Computed values

Q: What does HSE06@PBE give for ordered Sn0.5Ge0.25Si0.25O2 (C2/m, No. 12)?
A: The calculated VBM–CBM gap is 2.89 eV.

Experiment gives In0.5Al0.5N (alloy, wurtzite, P63mc) an optical gap of 2.56 eV (film, sputtered on sapphire, degenerate n-type 10^20-10^21 cm-3, Burstein-Moss shifted).
Q: What does r2SCAN0 give for ordered In0.5Al0.5N (Pmc2_1, No. 26)?
A: The calculated minimum direct energy gap is 3.562 eV.

Task: estimate the GGA-PBE result for HfTi2VS8 (P2/m).
Answer: magnetic moment 0.08 μB/atom

Task: estimate the GGA-PBEsol result for InGaZnO4 (R3m, No. 160) ((0001)-plane biaxial strain: +2.4%).
Answer: V/N 12.0 A^3/atom

Q: What does GGA-PBEsol give for Ba3Bi2O6 (I4/mmm, No. 139)?
A: The reciprocal of the direction-averaged inverse hole effective mass is 0.190 m_e, the Hill shear modulus is 32.99 GPa, the isotropic Young's modulus in the Voigt–Reuss–Hill (VRH) scheme is 86.73 GPa, the C11 is 170.9 GPa and the C12 is 41.95 GPa.

Q: What does GGA-PBE give for ordered W0.75Mo0.25O3 (Pmm2, No. 25) (+2.4% strain applied along the [010] axis)?
A: The first-shell O bond distance (max.) is 1.922 Å and the mean transverse normal strain is -0.917 %.

As measured, InGaO3 (P63/mmc) has a volume of 11.42 Å³/atom (diffraction).
Task: estimate the GGA-PBE result for InGaO3 (R-3, No. 148).
Answer: V/N 11.6 A^3/atom

Q: What does PET-MAD-S 1.6 (machine-learned potential) give for ordered In0.5Al0.5As0.5Sb0.5 (Pmm2, No. 25) ((001)-plane biaxial strain: -1%)?
A: The V/N is 28.4 A^3/atom.

Task: estimate the optB88-vdW result for PtBi (Pm-3m, No. 221).
Answer: formation energy 0.14 eV atom⁻¹

Task: estimate the GGA-PBE result for ZrSi4GeN8 (I-4, No. 82) ((001)-plane biaxial strain: -1.6%) (remark: doubtful).
Answer: reciprocal of the direction-averaged inverse hole effective mass 2.064 m_e

Task: estimate the GGA-PBE result for GeSiN2O (Cm, No. 8) (-1.5% equibiaxial strain in (001), other strain components zero) (remark: without LO-TO splitting).
Answer: maximum zone-center phonon frequency (no LO-TO splitting) 962 1/cm

Experiment gives CaMg2Bi2 (P-3m1) a hole mass of 0.46 m_e (single crystal, density-of-states mass from room-temperature Seebeck and Hall data).
Q: What does WC give for CaMg2Bi2 (P-3m1)?
A: The reciprocal of the direction-averaged inverse hole effective mass is 0.094 m_e.

Q: What does PET-OMat-S (machine-learned potential) give for BiRuFe2O6 (R3, No. 146)?
A: The C44 is 46.10 GPa.

Task: estimate the PBE+D3(BJ) result for WSnS2Te2 (Cm, No. 8).
Answer: formation energy -0.24 eV atom⁻¹

Q: What does GFN1-xTB (tight binding) give for ordered MoSSe0.75Te0.25 (P3m1, No. 156) ((0001)-plane biaxial strain: +0.75%) (remark: doubtful: it relaxed to a cell whose proportions differ from the given one's by over 8%)?
A: The V/N is 19.1 A^3/atom.

Q: What does PET-OMAD-S (machine-learned potential) give for hexagonal La2O3 (P-3m1) (+6.75% shear strain between [1-100] and [11-20])?
A: The lowest optical-branch frequency at the BZ center (negative for an imaginary mode) is 82.34 1/cm.